Calculated properties

We ran DFT (PBEsol) on BaPbSn2O6 (Pmm2) and found that its mean atomic volume is 14 Å^3/atom.

When ordered Bi₂Se₁.₅Te₁.₅ (No. 6) is calculated with DFT (PBEsol), the mean atomic volume is 31 Å^3/atom.

We ran PET-OMAD-S (machine-learned potential) on TiMoCoAu (P4mm) (-1.6% biaxial strain in the (001) plane) and found that its mean atomic volume is 14 Å^3/atom.

Experimentally, SnO2 (P42/mnm) has a volume of 11.92 Å³/atom (diffraction). When anatase-type SnO₂ (No. 141) is calculated with rigid-ion Morse (force field), the mean atomic volume is 13 Å^3/atom.

As measured, KAlSiO4 (P63) has a volume of 14.32 Å³/atom (diffraction). When kalsilite (KAlSiO4) (P63) is calculated with DFT (PBE), the mean atomic volume is 15 Å^3/atom.

When Ca1 H1 Mg1 N1 (No. 5) is calculated with PET-OMat-S (machine-learned potential), the mean atomic volume is 13 Å^3/atom.

We ran r2SCAN meta-GGA on S8 Sn3 Ti1 (No. 166) and found that its mean atomic volume is 23 Å^3/atom.

In the lab, unstrained Y2O3 (Ia-3) shows a volume of 14.87 Å³/atom (diffraction). When C-type Y₂O₃ (+2.4% biaxial strain in the (001) plane) is calculated with DFT (PBEsol), the mean atomic volume is 15 Å^3/atom.

We ran DFT (PBEsol) on wurtzite GaSb (+2.4% uniaxial strain along [11-20]) and found that its mean atomic volume is 29 Å^3/atom.

We ran PET-OMAD-S (machine-learned potential) on Nb5 P6 Ta1 (No. 44) and found that its mean atomic volume is 16 Å^3/atom.

In the lab, GaTe (C2/m) shows a volume of 29.94 Å³/atom (diffraction). We ran PBE+D4 on h-GaTe and found that its mean atomic volume is 30 Å^3/atom.

In the lab, unstrained MoN (P63mc) shows a volume of 10.01 Å³/atom (diffraction). When delta-MoN (P63mc) (+1% biaxial strain in the (0001) plane) is calculated with DFT-LDA, the mean atomic volume is 10 Å^3/atom.